Simulation summary

N3Ti2Zr(1 1 0) surface (I4/mmm), 4.4 Å film by PBE → density of states within about 0.2 eV of the Fermi energy 0.498 states/eV per atom
Cu4RbS3 (P4/mmm), neutral native Cu interstitial, 32-atom cell by LDA (remark: doubtful) → density of states within about 0.4 eV of the Fermi energy 0.355 states/eV per atom
O4PbSr2 (Pbam) by PBEsol → a 6.138 angstrom, b-axis length 10.07 angstrom, lattice parameter c 3.500 angstrom [observed: a = 6.159, b = 10.078, c = 3.502 Å (orthorhombic Pbam, single crystal, single-crystal X-ray diffraction, on the paper's own axes)]
Al2Si2Y(11-20) surface (P-3m1), 4.2 Å film by PBEsol → workfunction 4.0 eV
CsCl-type MgSc(1 1 0) surface, 12.6 Å film by r2SCAN → mean distance to the closest neighbouring atom 3.079 angstrom, z_max − z_min of the slab's atomic positions 10.43 angstrom, minimum interatomic distance 3.029 angstrom
MoS4W (Cm), two-dimensional (2D) nanosheet, 1 layer by PBE0@PBE → calculated min. direct gap 3.025 eV [observed: bulk Mo0.5W0.5S2 (alloy, P63/mmc): smallest direct gap 1.86 eV (300 K, A exciton transition energy, exciton binding not added)]
orthorhombic NiSiTi by WC → density of states within about 0.4 eV of the Fermi energy 0.561 states/eV per atom
Cu3In2AlO6 (C2/m) by SevenNet-0 (machine-learned potential) → min. optical phonon freq. at Γ (imag. as negative) 61.45 1/cm
Mg2O6SiTi (R3), neutral Ti vacancy, 40-atom cell by r2SCAN → average outward relaxation of the first-neighbor shell around the defect 0.171 angstrom, maximum displacement of a host atom from its unrelaxed position 0.316 angstrom
Bi7Sb (C2/m), close pair by r2SCAN → pair binding energy (negative = bound) 0.015 eV
HfN2Nb(11-20) surface (P-3m1), 7.5 Å film by r2SCAN → workfunction 4.1 eV
BaF4Sr(1 0 0) surface (Pmn21), 4.0 Å film by PBE → surface energy per unit area 0.3 J/m^2
BiGeSbTe4 (R3m) by PBE (remark: doubtful: it includes the strain energy of another functional's geometry) → formation energy -0.1 eV/atom
CrO2Pd delafossite, neutral C interstitial, 28-atom cell by PBE (remark: not the ground state) → density of states within about 0.4 eV of the Fermi energy 0.341 states/eV per atom, spin polarization near the Fermi level 35.32 %, total magnetic moment per cell 19.73 Bohr magnetons, largest local magnetic moment (spin contribution) 2.752 Bohr magnetons
Al3GaN4(11-20) surface (P3m1), 7.9 Å film by rSCAN (remark: doubtful: it includes the strain energy of another functional's geometry) → surface energy per unit area 2.3 J/m^2
CuNi3(1 1 1) surface (Pm-3m), 10.1 Å film by WC (remark: doubtful: it includes the strain energy of another functional's geometry) → surface energy per unit area 2.1 J/m^2